r²SCAN+rVV10 gives HfSSe [P21/m, monoclinic] a volume of 23.9 Å³/atom.
DFT (LDA) predicts that SiSn [P63mc, hexagonal] (+1% biaxial strain in the (0001) plane) has a volume of 26.6 Å³/atom.
DFT-PBEsol predicts that TaP [P-6m2] has a volume of 15.5 Å³/atom.
PET-OMat-S (machine-learned potential) gives ferroelectric NaNO2 (-3.6% biaxial strain in the (100) plane) a volume of 13.5 Å³/atom. As measured, unstrained NaNO2 (Imm2) has a volume of 13.92 Å³/atom (diffraction).
DFT-PBE predicts that Re2AgIn [P4/mmm, tetragonal] has a volume of 16.9 Å³/atom.
DFT-PBE gives Cs2Sn4Cl5Br5 [Cm, monoclinic] a volume of 35.9 Å³/atom.
revPBE gives ZrTaSi4 [Amm2] a volume of 16.1 Å³/atom.
SevenNet-l3i5 (machine-learned potential) gives Zn4GeSiO8 [P3m1, trigonal] a volume of 11.4 Å³/atom.
DFT-PBE predicts that Dy3NiGaS7 [P63, hexagonal] has a volume of 20.4 Å³/atom.
DFT-PBE gives Ge2N2O [Cc, monoclinic] a volume of 10.0 Å³/atom. Measurements on Ge2N2O (Cmc21) find a volume of 13.68 Å³/atom (diffraction).
rev-vdW-DF2 gives Ge4SSe2Te [Pm, monoclinic] a volume of 24.1 Å³/atom.
DFT (LDA) gives Pb2CGe [P3m1, trigonal] (at 8 GPa) a volume of 20.5 Å³/atom.
DFT-PBEsol gives Cd3HgS4 [Pm, monoclinic] a volume of 24.9 Å³/atom.
PET-OMat-S (machine-learned potential) gives TiWPS [P-6m2, hexagonal] a volume of 15.8 Å³/atom.
DFT-PBEsol predicts that AgIn4AuSn4 [C2, monoclinic] has a volume of 24.4 Å³/atom.
Vashishta (force field) gives alpha-quartz SiO2 [P3221, trigonal] (+1% uniaxial strain along [0001]) a volume of 12.6 Å³/atom. In experiments on unstrained SiO2 (P3121), the volume is 12.58 Å³/atom (diffraction).